Computed values

Crystal & Space group & Case & measured & Theory & Remark & Result \\
\hline
Ag$_2$GaInSe$_4$ & P-3m1, No. 164 & - & AgGa0.5In0.5Se2 (alloy, I-42d): band gap 1.4 eV (optical transmission edge) & PBEsol & - & calculated band gap 0.00 eV \\
VReFe4 & F-43m & - & - & optB88-vdW & doubtful: it includes the strain energy of another functional's geometry & heat of formation 0.00 eV per atom \\
ScAgLi2 & Fm-3m & - & - & LDA & - & calculated band gap 0.00 eV \\
NpSi3 & P4/mmm & +1.6% biaxial strain in the (001) plane & - & PBEsol+D3(BJ) & - & cell volume per atom 15.2 Å³ per atom \\
Hf2NbSe3Te3 & P3m1 & +1% biaxial strain in the (0001) plane & - & LAK & - & DOS near E$_F$ (about ±0.2 eV) 0.426 states/eV per atom \\
BrIrTe & P3m1, No. 156 & - & - & HSE06 & - & effective mass of electrons 1.04 m_e \\
C2N2S & Cmce & - & - & LDA & - & calculated band gap 3.22 eV \\
MoO$_3$ & Cmcm, No. 63 & (100) biaxial strain, ε = -1.6% & - & LDA & - & strain energy per atom 4.555 meV/atom; mean biaxial stress (tension positive) -3.980 GPa \\
WMo2S2Te4 & P3m1 & +1% uniaxial strain along [11-20] & - & rev-vdW-DF2 & - & strain energy per atom 0.978 meV/atom; stress along the uniaxial loading direction (positive for tension) 1.390 GPa \\
GaLi$_2$Rh & F-43m, No. 216 & - & - & PBEsol+DMFT & - & calculated band gap 0.00 eV \\
RhTa & Pmma, No. 51 & - & - & r2SCAN & - & unit-cell parameter a 13.70 Å; b lattice parameter 2.848 Å; unit cell dimension c 4.807 Å; density 15.08 g/cc; mean nearest-neighbour distance 2.746 Å; shortest Rh nearest-neighbor distance 2.731 Å \\
HfO$_6$PbSr$_2$ & R3, No. 146 & - & - & r2SCAN & doubtful & heat of formation -2.78 eV per atom \\